{"formula": "zinc-blende BP", "sg": "F-43m, #216", "case": "uniaxially strained by -1.5% along [111]", "xc": "GFN1-xTB (tight binding)", "volume [Å³/atom]": 11.8, "lab value": "unstrained BP (F-43m): volume = 11.77 Å³/atom (diffraction)"}